Within DFT (PBE), the 2H-aluminum nitride (112̄0) surface (9.4 Å thick film) (remark: doubtful: it includes the strain energy of another functional's geometry) is found to have a surface energy of 2.5 J/m². the Fe₂SbAsS₂ (001) surface (P1̄, No. 2) (10.8 Å thick film) was studied in DFT (PBE) (remark: doubtful), where its work function equals 4.5 eV. α-stannous oxide was studied in PBE+D3(BJ), where its volume equals 18 Å³ per atom. Measurements on it find a volume of 18.13 Å³/atom (296 K, diffraction). A (101̄0)-cut slab of TaBaS₃ (≈12-Å-thick layer) was studied in DFT (PBE), where its computed band gap equals 0.0 eV. Within DFT (PBE), A15 Ta₃Sb is found to have a formation energy of -0.1 eV per atom. Within r2SCAN meta-GGA, carbon on the nitrogen site (next to 1 Ti and 5 Zr) in ordered Zr₀.₇₅Ti₀.₂₅N (P4/mmm, No. 123) (1 of 16 replaced) is found to have a substitution energy of 1.6 eV. Within MACE-MPA-0 (machine-learned potential), ordered Ge₁.₅Sn₁.₅N₄ (P6̄, No. 174) is found to have a volume of 15 Å³ per atom. Within MACE-MPA-0 (machine-learned potential), the ScInO₃ (100) surface (C2/m, No. 12) (17.2 Å thick film) is found to have a surface energy of 0.9 J/m². The (110) surface plane of CaCrO₄ (calcium chromate) (I4₁/amd, No. 141) (5.2 Å thick film) was studied in DFT (PBE) (remark: doubtful), where its mean distance to the nearest neighbour equals 1.764 Å, its distance between the film's outermost nuclei equals 4.589 Å and its shortest distance between two atoms equals 1.633 Å. Within r2SCAN meta-GGA, aluminum on the silicon site (site 5 of 5) in Ni₂Co₃Si₁₀ (C2/m, No. 12) (1 of 30 replaced) is found to have a density of states within about 0.4 eV of the Fermi level of 0.209 states/eV per atom. the CuNi (112̄0) surface (P6̄m2, No. 187) (6.2 Å thick film) was studied in EAM (force field), where its surface energy equals 2.8 J/m². Within DFT (PBEsol), aluminum on the nickel site in hexagonal nickel(II) selenide (1 of 16 replaced) is found to have a substitution energy of -0.5 eV. PdNiIn3 (P3m1) was studied in DFT (PBEsol), where its lattice constant a equals 4.433 Å, its lattice constant c equals 5.419 Å, its density equals 9.173 g/cm³, its mean distance to the nearest neighbour equals 2.677 Å and its shortest distance between two atoms equals 2.640 Å. Within PET-OMat-S (machine-learned potential), Si₅C₃Sn₂ (Cm, No. 8) is found to have a volume of 16 Å³ per atom. Al₃As₂Sb (Cm, No. 8) was studied in SCAN, where its computed widest gap near the Fermi level equals 1.336 eV and its computed gap between filled and empty levels equals 1.336 eV. Within DFT (PBEsol), a neutral tantalum vacancy in theta-tantalum mononitride (calculated in a cell of 36 atoms) is found to have a mean outward shift of the defect site's first shell of neighbours of 0.101 Å and a largest shift of a host atom of 0.151 Å. Within DFT-LDA, Cu substituting for Mg in MgAg2 (Immm) (1 in 9) is found to have a lattice constant a of 2.928 Å, a lattice constant b of 3.881 Å, a lattice constant c of 8.601 Å, a mean distance from the doped site to its 12 nearest neighbours of 2.806 Å and a change in volume per atom of -1.681 %. cubic lithium zinc antimonide was studied in WC, where its computed widest gap near the Fermi level equals 0.595 eV and its computed gap between filled and empty levels equals 0.595 eV. Within GLLB-SC, a freestanding sheet of ordered WSe₁.₅S₀.₅ (Cm, No. 8) (2-layer) (remark: doubtful) is found to have a hole mass (harmonic mean over directions) of 1.093 m_e. Ni₄PtCo₂ (C2/m, No. 12) was studied in r2SCAN meta-GGA, where its net magnetic moment equals 1.0 μB per atom. Within PET-OMAD-S (machine-learned potential), Sc4AlN5 (C2/m) (remark: without LO-TO splitting) is found to have a highest zone-center phonon frequency of 663 cm⁻¹. the Mo₂W₂NbTa (010) surface (Amm2, No. 38) (4.5 Å thick film) was studied in DFT (PBEsol), where its surface energy equals 3.0 J/m². the zinc blende indium(III) antimonide (110) surface (F4̄3m, No. 216) (18.4 Å thick film) was studied in DFT (PBEsol), where its mean distance to the nearest neighbour equals 2.816 Å, its distance between the film's outermost nuclei equals 16.73 Å and its shortest distance between two atoms equals 2.799 Å. ZnAuHf₄ (C2/m, No. 12) was studied in WC, where its density of states within about 0.4 eV of the Fermi level equals 0.599 states/eV per atom.